Simulation summary

crystal  space group  case  method  remark  result  experiment
WHfS4  I-4, tetragonal  -  GGA-PBEsol  -  calculated energy band gap 0.00 eV  -
ZrCoGe2Si2  C2  -  MACE-MPA-0 (machine-learned potential)  -  cell volume per atom 15.6 A^3/atom  -
PbAs2S4  Pnma, orthorhombic  -  GGA-PBE  -  cell volume per atom 23.5 A^3/atom  volume = 23.16 Å³/atom (diffraction)
BCT-zinc monoxide  -  P = 1.5 GPa  GGA-PBEsol  -  cell volume per atom 12.3 A^3/atom  ZnO (P63mc) at ambient pressure: volume = 11.90 Å³/atom (298 K, diffraction)
CuPt-ordered In0.5Al0.5P  R3m, rhombohedral  -  HSE06  doubtful: it includes the strain energy of another functional's geometry  energy relative to the P3m1 ordering with 17% unlike pairs -4.154 meV/atom  -
Fe7NiB4  Amm2, orthorhombic  P = 10 GPa  GGA-PBE  -  longest Fe bond length in the first coordination shell 2.660 Å; ΔV/V_0 -3.932 %  -
LaPd2Ge2  I4/mmm, tetragonal  -4.5% [001] uniaxial strain  SevenNet-l3i5 (machine-learned potential)  -  cell volume per atom 19.8 A^3/atom  -
Ta3CP2  Amm2  -  r²SCAN+rVV10  -  calculated energy band gap 0.00 eV  -
NiFe  P2/m, monoclinic  shear strain of +1.5% between the [100] and [010] directions  EAM (force field)  -  total energy per atom referenced to zero strain 1.894 meV/atom; shear stress τ 3.835 GPa  -
Sr2HfZrO6  C2/m  -  PBE0@PBE  -  calculated energy band gap 6.31 eV  -
Sr2ZrSnO6  Fm-3m  -  GGA-PBEsol  -  E_form -2.86 eV per atom  -
ZB gallium monoarsenide  -  -  PET-OMat-S (machine-learned potential)  without LO-TO splitting  highest Γ-point phonon frequency 252 1/cm  highest zone-centre phonon = 269 cm⁻¹ (far-infrared ellipsometry)
Sr2PbSnF8  P4mm, tetragonal  in the unit cell of Ba2PbSnF8  PBE+D3(BJ)  -  electron effective mass 0.74 m_e  -
Pb2HgCl6  I4/mmm, tetragonal  -  r²SCAN  -  direction-averaged hole mass m_h (harmonic mean) 0.598 m_e  -
YAu3  Pm-3m, cubic  -  LDA  -  minimum optical phonon frequency ω_min at the Γ point (imaginary modes negative) 63.56 1/cm  -
A-type lanthanum sesquioxide  -  -  GGA-PBEsol  -  density 6.788 g/cm3; average nearest-neighbor distance 2.418 Å; cell parameter a 3.904 Å; c 6.037 Å; average distance from the La site to its 7 nearest neighbors 2.508 Å  density = 6.51 g/cm³ (theoretical full density), a = 3.937, c = 6.13 Å (hexagonal)
ordered PbS0.5Se0.5  P4/nmm, tetragonal  +0.75% equibiaxial strain in (001)  r²SCAN  -  lattice strain perpendicular to the (001) planes -0.159 %  -
SnC6  P6/mmm, hexagonal  -  LDA  doubtful: it includes the strain energy of another functional's geometry  E_form 0.45 eV per atom  -
hcp elemental lithium  P63/mmc, hexagonal  -2% [11-20] uniaxial strain  optB88-vdW  -  cell volume per atom 19.6 A^3/atom  unstrained Li (P63/mmc): volume = 21.34 Å³/atom (78 K, diffraction)
Pt2CoNi  P2/m  -  EAM (force field)  -  minimum optical phonon frequency ω_min at the Γ point (imaginary modes negative) 71.58 1/cm  -
zinc silicon nitride  P3m1, trigonal  P = 1.5 GPa  HSE06  -  calculated smallest direct gap 1.891 eV  -
Nb2O5  P21/m  +1.2% uniaxial strain along [100]  optB88-vdW  -  direction-averaged hole mass m_h (harmonic mean) 2.833 m_e  -
Ni3In2Bi2  C2/m, monoclinic  -  optB88-vdW  -  N(E) within ~0.2 eV of E_F 0.545 states/eV per atom  -
Na3TlF6  Fm-3m  -  GGA-PBEsol  doubtful  direction-averaged hole mass m_h (harmonic mean) 7.899 m_e  -
FePt2Pd  P4/mmm  -  EAM (force field)  not the ground state  cell volume per atom 13.9 A^3/atom  -
HfGeZr2Se8  P-42m, tetragonal  -  SevenNet-l3i5 (machine-learned potential)  -  cell volume per atom 24.0 A^3/atom  -
PtPdNi2  C2/m  +2% uniaxial strain along [100], other dimensions held  GGA-PBEsol  -  total magnetic moment per atom 0.51 Bohr magnetons per atom  -
Ba2SrZr3O9  Cmmm  on the lattice of Ba2SrTi3O9  GGA-PBEsol  -  calculated energy band gap 3.35 eV  -
HfNb3O8  Pmmm, orthorhombic  +1.6% biaxial strain in (001), no Poisson relaxation  r²SCAN  -  average nearest-neighbor distance 2.056 Å; d_min(Hf–first shell) 2.078 Å; longest Hf bond length in the first coordination shell 2.084 Å  -
simple cubic germanium  -  -  PET-MAD-S 1.6 (machine-learned potential)  -  bulk modulus B_0 71 GPa  Ge (Fd-3m): bulk modulus = 74.9 GPa (298 K)
ordered Ga0.75Al0.25N  Cm, monoclinic  -2.4% [001] uniaxial strain  GGA-PBEsol  -  cell parameter a 11.62 Å; unit-cell edge length b 3.191 Å; c 5.345 Å; density 5.513 g/cm3; average nearest-neighbor distance 1.910 Å; d_min(N–first shell) 1.882 Å  -
LaScFe4  F-43m, cubic  +3% [001] uniaxial strain  GGA-PBEsol  -  cell volume per atom 15.0 A^3/atom  -